DFT results

Q: What does HSE06 give for Y₂NbVO₈ (I4̄m2, #119)?
A: The computed band-gap energy is 5.03 eV.

Task: estimate the rVV10 result for BaTl₂S₂ (R3̄m, #166).
Answer: computed band-gap energy 1.61 eV

Task: estimate the HSE12 result for Hf₂GaN (P6₃/mmc, #194).
Answer: computed band-gap energy 0.00 eV

Q: What does HISS+SOC give for InGaWO₆(100) surface (P4̄2₁m, #113) (thickness t = 4.7 Å)?
A: The computed band-gap energy is 4.58 eV.

Q: What does HSE06 give for RuPt₅(110) surface (P4/mmm, #123) (thickness t = 7.7 Å)?
A: The computed band-gap energy is 0.00 eV.

Q: What does HSE06 give for Ge₂Sb₂S₂Te₃ (Cm, #8)?
A: The computed band-gap energy is 0.67 eV.

Q: What does PBEsol give for MgSc₂MnO₆ (R3̄, #148)?
A: The computed band-gap energy is 1.70 eV.

Task: estimate the PBEsol result for Ta₃VPt₁₂ (Fmm2, #42).
Answer: computed band-gap energy 0.00 eV

Task: estimate the vdW-DF3-opt2 result for the (100) surface of Mg3ZnO4 (P4/nmm) (7.5 Å film).
Answer: computed band-gap energy 0.96 eV

Task: estimate the r2SCAN result for ThFe₂Ge₂ (I4/mmm, #139).
Answer: computed band-gap energy 0.00 eV

Task: estimate the HSE03 result for Rb₅H₃Cl₂(100) surface (C2/m, #12) (thickness t = 18.7 Å).
Answer: computed band-gap energy 2.55 eV

Task: estimate the r²SCAN+D3(BJ) result for Hf₂VS₂Se₄ (Cm, #8).
Answer: computed band-gap energy 0.00 eV

Task: estimate the PBEsol result for Zr₈Cu₂GaPd (P422, #89).
Answer: computed band-gap energy 0.00 eV

Q: What does PBEsol give for the (100) surface of Sr2ScO3Cl (P4/nmm) (4.1 Å film)?
A: The computed band-gap energy is 3.48 eV.

Task: estimate the HSE06+D3(BJ) result for TaWS₃Te (Cm, #8).
Answer: computed band-gap energy 0.00 eV

Q: What does vdW-DF3-opt2 give for MgYZn(101̄0) surface (P6̄2m, #189) (thickness t = 19.3 Å)?
A: The computed band-gap energy is 0.00 eV.

Q: What does PBEsol give for YTiF6 (Fm-3m)?
A: The computed band-gap energy is 0.00 eV.

Task: estimate the HSE06 result for Mn₃Cu₄Ge₂ (P6̄2m, #189).
Answer: computed band-gap energy 0.00 eV

Q: What does SOGGA give for WSi₃O₈ (Immm, #71)?
A: The computed band-gap energy is 0.00 eV.

Task: estimate the r2SCAN result for MgZnGa(001) surface (C2/m, #12) (thickness t = 14.8 Å).
Answer: computed band-gap energy 0.00 eV

Q: What does vdW-DF2 give for the (010) surface of TaMn2B4 (Immm) (7.8 Å film)?
A: The computed band-gap energy is 0.00 eV.

Task: estimate the B1WC result for Sr₃SiO (Imma, #74).
Answer: computed band-gap energy 0.73 eV
In the lab, Sr3SiO (Pnma) shows a band gap of 0.84 eV (powder, diffuse reflectance).

Q: What does WC give for PdIn₂(010) surface (Fddd, #70) (thickness t = 7.4 Å)?
A: The computed band-gap energy is 0.00 eV.

Q: What does HISS+SOC give for Rb₂NiSb₂ (Cmcm, #63)?
A: The computed band-gap energy is 1.37 eV.